Calculated properties

DFT (PBE) gives Ni5AlSi2 (space group Pbam) a density of 6.96 g/cm³, an energy above competing phases of 79 meV/atom, a cohesive energy of 5.04 eV/atom and a states at Fermi level of 0.53 per eV per atom.

r2SCAN+rVV10 predicts that KTl2O2F3 (space group R-3m) has a magnetic moment of 0.00 μB per atom.

r2SCAN+U predicts that monoclinic Na3Ni2SbO6 (space group C2/m, no. 12) has a formation energy of -1.73 eV per atom.

DFT (PBEsol) gives tetragonal EuHO (space group P4/nmm, no. 129) an energy to lift an f electron into the empty bands, in the Hubbard-I limit of 7.8 eV.

r2SCAN+U gives CsGaO2 (space group Fmm2) a volume of 22.0 Å³ per atom.

r2SCAN meta-GGA gives Mn5O8 (space group R-3m) a volume of 10.4 Å³ per atom. Experiment gives Mn5O8 (C2/m) a volume of 10.42 Å³/atom (diffraction).

the Bethe-Salpeter equation (on r2SCAN's bands) predicts that monoclinic RbBeSbF6 (space group P21, no. 4) (gap: HSE06) has a binding energy of the lowest singlet exciton by the Bethe-Salpeter equation of 2.252 eV, a height of the first bright exciton above the lowest singlet of 0.000 meV, a total oscillator strength of the first bright exciton of 2.51 per nm³, a best-polarised oscillator strength of the first bright exciton of 7.5 per nm³ and a height of the lowest singlet exciton above the lowest triplet of 1475.3 meV.

r2SCAN+rVV10 predicts that O3-NaRuO2 has a density of 6.11 g/cm³, an energy above competing phases of 69 meV/atom, a cohesive energy of 4.72 eV/atom and a states at Fermi level of 0.34 per eV per atom.

r2SCAN meta-GGA predicts that orthorhombic SrCaNb2O6 (space group Pmm2, no. 25) has a volume of 14.2 Å³ per atom.

r2SCAN meta-GGA gives tetragonal ScPtC (space group P42/mmc, no. 131) a magnetic moment of 0.00 μB per atom.

r2SCAN meta-GGA gives SrLa4PtSi4 (space group Cmcm) a formation energy of -0.83 eV per atom.

r2SCAN+rVV10 gives TlNiCl3 (space group P63/mmc) a magnetic moment of 0.00 μB per atom.